Calculated properties

formula & symmetry & system & theory & remark & result & experimental value \\
\hline
elpasolite K$_{2}$LiScF$_{6}$ & - & - & DFT-r2SCAN & without LO-TO splitting & maximum zone-center phonon frequency (no LO-TO splitting) 529 cm⁻¹ & - \\
NaVWO6 & R3 & - & r2SCAN+rVV10 & - & formation energy per atom -2.4 eV per atom & - \\
Zr$_{4}$RhCu & I422 & - & DFT-PBEsol & - & crystal density 7.87 g/cm3; total DOS at the Fermi energy 1.19 per eV per atom & - \\
TiTcAl$_{6}$ & P4/mmm & - & DFT-r2SCAN & - & cell volume per atom 15 A^3/atom & - \\
B$_{3}$C$_{2}$N$_{2}$F$_{3}$ & Amm2 & - & r2SCAN+rVV10 & - & crystal density 2.48 g/cm3; E$_{compound}$ − E$_{competing}$ phases 203 meV per atom; atomization energy per atom 6.22 eV per atom & - \\
InAl$_{3}$Se$_{4}$ & R3m & - & DFT-HSE06 & - & calculated direct band gap 1.87 eV & - \\
Rh4IrGe3 & Pbam & - & a learned potential, at 300 K with vibrations, on a structure that the potential relaxed and DFT didn't & - & vibrationally corrected equilibrium volume at 300 K (machine learning interatomic potential) 14.00 A^3/atom & - \\
TlGeI$_{2}$Cl & Pm & - & HSE06 with spin-orbit coupling & - & uniaxial spin fraction at the CB edge (HSE06) 64 %; HSE06 spin-splitting energy ΔE at the CBM 108 meV; E$_{g}$ (HSE06+SOC) 2.17 eV; proportion of spin along one axis at the top of the valence band (HSE06 functional) 65 %; HSE06 spin splitting at the valence band maximum 232 meV; Rashba parameter at the conduction band minimum (HSE06) 0.84 eV Å & - \\
PtBeZn & P6$_{3}$/mmc & - & DFT-r2SCAN & - & formation energy per atom -0.5 eV per atom & - \\
Co$_{3}$ZnN & Pm$\bar{3}$m & - & r2SCAN, from the Fermi surface & - & direction-averaged plasma frequency 3.55 eV & - \\
KNaTl$_{2}$Cl$_{6}$ & R3 & - & r2SCAN+rVV10 & - & magnetic moment 0.0 μ_B/atom & - \\
SbI$_{3}$ & R$\bar{3}$c & - & DFT-HSE06 & - & calculated energy band gap 1.0 eV & SbI3 (R-3): band gap 2.1 eV (single crystal, 295 K, optical absorption) \\
Li$_{2}$HgCd & F$\bar{4}$3m & - & isotropic Eliashberg theory in PBEsol & - & T$_{c}$ (isotropic Migdal–Eliashberg) 0.7 K & - \\
Ti4Ag7Ga5 & P4/mmm & - & r2SCAN+rVV10 & - & cell volume per atom 16 A^3/atom & - \\
Li6MgBr6Cl2 & Imm2 & - & DFT-r2SCAN & - & ε$_{∞}$ 3.07; min ω$_{opt}$(Γ) 63 cm⁻¹; ω$_{max}$(Γ) with LO–TO splitting 380 cm⁻¹ & - \\
SnGe$_{2}$O$_{6}$ & P$\bar{3}$1m & temperature: 300, carriers: electrons, doping: 19 & DFT-r2SCAN & - & electron mobility μ$_{e}$ at 300 K along the second-highest-mobility axis (AMSET) 341 cm²/(V s); fraction of electron scattering due to polar phonons in the pure crystal at 300 K 93 %; inverse electron lifetime due to polar phonons in the impurity-free crystal at 300 K 20.2 per ps; electron mobility at n = 10¹⁹ cm⁻³ and 300 K (AMSET) 199 cm²/(V s); AMSET n-type conductivity at 300 K for n = 10¹⁹ cm⁻³ 318 S/cm; zT_max (n-type, 300 K, assumed κ$_{lat}$) 0.10 & - \\
Rb$_{2}$NiF$_{6}$ & Fm$\bar{3}$m & - & DFT-r2SCAN & - & formation energy per atom -2.5 eV per atom & - \\
RbZnSF & P6$_{3}$mc & - & DFT-r2SCAN & - & calculated direct band gap 3.05 eV & - \\
CsAlO2 & Fd-3m & - & time-dependent LDA & - & main peak position of the TDDFT energy-loss function 23.1 eV & - \\
Mg$_{2}$InGa & P4/mmm & - & DFT-r2SCAN & - & crystal density 4.70 g/cm3; E$_{compound}$ − E$_{competing}$ phases 37 meV per atom; atomization energy per atom 2.28 eV per atom; total DOS at the Fermi energy 0.33 per eV per atom & - \\
Ba$_{4}$GeTe$_{2}$ & I$\bar{4}$2d & - & DFT-r2SCAN & - & formation energy per atom -1.5 eV per atom & - \\
Ho$_{3}$O$_{4}$Cl & C2/m & - & r2SCAN+D4 & - & crystal density 8.04 g/cm3 & - \\
Rb$_{2}$HfPdAs$_{2}$ & P$\bar{4}$m2 & - & r2SCAN+rVV10 & - & formation energy per atom -0.8 eV per atom & - \\
Ba$_{3}$Zr$_{2}$Se$_{3}$S$_{4}$ & I4/mmm & - & r2SCAN+rVV10 & - & crystal density 4.78 g/cm3; atomization energy per atom 5.41 eV per atom & - \\